Simulation summary

When Ca2LaAlN (space group P4/mmm) is calculated with r2SCAN, the electronic density of states near the Fermi level (within about 0.2 eV) is 0.934 states/eV per atom, the directionally averaged bare plasma frequency is 3.000 eV, the ab-plane unscreened plasma frequency is 2.938 eV, the intraband plasma frequency ωp (E ∥ c) is 3.120 eV, the direction-averaged ρλ is 18.02 10⁻¹⁶ Ω m² and the in-plane ρ0 × λ (⊥ c) is 20.83 10⁻¹⁶ Ω m².

When CaPb2SnTe4 (space group P2/m) is calculated with optPBE-vdW, the enthalpy of formation is -0.7 eV per atom.

When AlBN2 (space group R3m) (+2.25% shear strain between [1-100] and [0001]) is calculated with PBEsol, the theoretical Eg (direct) is 3.612 eV.

When Ga3AlPSb3 (space group Amm2) is calculated with PBEsol, the cell volume per atom is 27 A^3/atom.

When Tl2Pb2S3 (space group C2/m) (biaxially strained by -1% in the (001) plane) is calculated with r2SCAN+rVV10, the cell volume per atom is 28 A^3/atom.

When LiIr2Ge2 (space group I4/mmm) is calculated with MACE-MPA-0 (machine-learned potential), the elastic constant C44 is 13.37 GPa and the polycrystalline Poisson's ratio ν (Hill average) is 0.368.

When SiP (space group I4mm) is calculated with r2SCAN+rVV10, the in-plane ρ0 × λ (⊥ c) is 7.670 10⁻¹⁶ Ω m² and the (ρλ)_c is 59.44 10⁻¹⁶ Ω m².

We ran HSE06 on carbon (space group R-3m) (under uniaxial strain of +1.2% in the [0001] direction) and found that its theoretical band gap Eg is 0.0 eV. In experiments on unstrained C (diamond, Fd-3m), the band gap is 5.5 eV.

We ran PBEsol on Ba3SnS4 (space group Pmm2) (at p = 6 GPa) and found that its cell volume per atom is 26 A^3/atom.

When SrPbHgO2ICl (space group Cm) is calculated with PBEsol, the theoretical band gap Eg is 2.5 eV.

We ran HSE06 on K2CdSiO4 (space group I-4) and found that its theoretical band gap Eg is 4.4 eV.

We ran r2SCAN+SOC on VNb4 (space group R-3m) (lattice parameters set to VMo4 values) and found that its theoretical band gap Eg is 0.0 eV.

We ran PET-OMAD-S (machine-learned potential) on perovskite potassium zinc fluoride and found that its Voigt–Reuss–Hill shear modulus is 36.27 GPa, its Hill Young's modulus EH is 94.01 GPa, its elastic constant C11 is 134.1 GPa, its elastic constant C12 is 48.13 GPa, its elastic constant C44 is 32.36 GPa and its polycrystalline Poisson's ratio ν (Hill average) is 0.296. Experimentally, KZnF3 (Pm-3m) has a shear modulus of 39.2 GPa (Voigt average of measured elastic constants), a C11 of 134.5 GPa, a C12 of 52.7 GPa, a C44 of 38.1 GPa and a Poisson's ratio of 0.289 (perovskite, 295 K, Hill average of measured single-crystal constants, ultrasonic pulse).

When stishovite (silica) (space group P4_2/mnm) (under uniaxial strain of -1% in the [100] direction) is calculated with HSE06, the theoretical Eg (direct) is 7.708 eV. Experiment gives unstrained SiO2 (P42/mnm) an optical gap of 8.75 eV (single crystal, 290 K, optical absorption threshold).

When PdNiGa2 (space group P4/mmm) is calculated with HISS, the electronic density of states near the Fermi level (within about 0.2 eV) is 0.267 states/eV per atom and the ⟨vF⟩ is 10.12 10⁵ m/s.

When Ti7In (space group Fm-3m) is calculated with PET-MAD-S 1.6 (machine-learned potential), the Voigt–Reuss–Hill shear modulus is 50.43 GPa, the Hill Young's modulus EH is 129.8 GPa, the elastic constant C11 is 139.9 GPa, the elastic constant C12 is 82.05 GPa, the elastic constant C44 is 73.18 GPa and the polycrystalline Poisson's ratio ν (Hill average) is 0.286.

We ran PBEsol on InAlAsBi (space group P-4m2) and found that its softest optical mode frequency at q = 0 (negative if unstable) is 24.39 cm^-1, its average lattice thermal conductivity at 300 K is 4.260 W/m·K, its lattice thermal conductivity κ⊥ (normal to c) at 300 K is 5.275 W/m·K and its isotropic average of the lattice thermal conductivity tensor at 300 K in the absence of isotopic disorder is 4.262 W/m·K.

When Cd4Bi6O13 (space group Amm2) is calculated with r2SCAN, the cell volume per atom is 16 A^3/atom.

When Hf4NiAl (space group I422) is calculated with PET-OMat-S (machine-learned potential), the elastic constant C44 is 31.96 GPa, the polycrystalline Poisson's ratio ν (Hill average) is 0.397, the longitudinal wave speed cL in a polycrystal is 3.494 km s⁻¹, the vt (polycrystal) is 1.445 km s⁻¹ and the Debye characteristic temperature from elastic data is 182.2 K.

We ran HSEsol on Ti2WNi (space group P4/mmm) and found that its softest optical mode frequency at q = 0 (negative if unstable) is 150.7 cm^-1.

When CaBe3 (space group P63/mmc) is calculated with r2SCAN, the enthalpy of formation is 0.2 eV per atom.

We ran HISS on nickel germanate (space group Fd-3m) and found that its magnetization M is 0.6 μB per atom.

When BaIr2Si2 (space group I4/mmm) (lattice parameters set to BaCo2Si2 values) is calculated with TM, the theoretical band gap Eg is 0.0 eV.

We ran PET-OMat-S+D3(BJ) (machine-learned potential) on germanium ditelluride (space group Fdd2) (biaxially strained by +3% in the (001) plane) and found that its cell volume per atom is 36 A^3/atom.

When LaOH (space group F-43m) is calculated with r2SCAN+D3(BJ), the static k value is 17.

We ran r2SCAN+D3(BJ) on K2WO2F4 (space group C2/m) (remark: without LO-TO splitting) and found that its top zone-centre optical mode is 878 cm^-1.

We ran DD-r2SCANH on LaPbSbO6 (space group P312) (at p = 5 GPa) and found that its theoretical band gap Eg is 4.9 eV.

We ran r2SCAN on Zr2CO (space group R-3m) (at p = 2 GPa) and found that its bulk resistivity at room temperature is 16 μΩ-cm.

When MgCdHgSnO4 (space group Cm) is calculated with r2SCAN, the mean bond length between the Sn site and its 4 nearest neighbours is 2.058 Å.

We ran HSE06 on Cs2TeBr3Cl3 (space group Cm) and found that its vt (polycrystal) is 1.119 km s⁻¹ and its Debye characteristic temperature from elastic data is 111.1 K.

We ran HSE06+D3(BJ) on ZrSn3S6Te2 (space group P3m1) and found that its cell volume per atom is 23 A^3/atom.

When TiMoNiAu (space group P4mm) is calculated with r2SCAN, the cell volume per atom is 15 A^3/atom.